Calculated properties

When BiI (C2/m) is measured, the band gap is 0.12 eV (at 316 K, by angle-resolved photoemission, on a single crystal). According to r2SCAN meta-GGA, beta-BiI [C2/m] (+3.6% biaxial strain in the (100) plane) has a computed band gap of 0.5 eV.

At the r2SCAN meta-GGA level, CdHgZnTe3 [Imm2, no. 44] (-3% equibiaxial strain in (001)) shows a longest center-to-vertex distance in the Te coordination polyhedron of 2.818 Å and an out-of-plane strain normal to (001) of 3.704 %.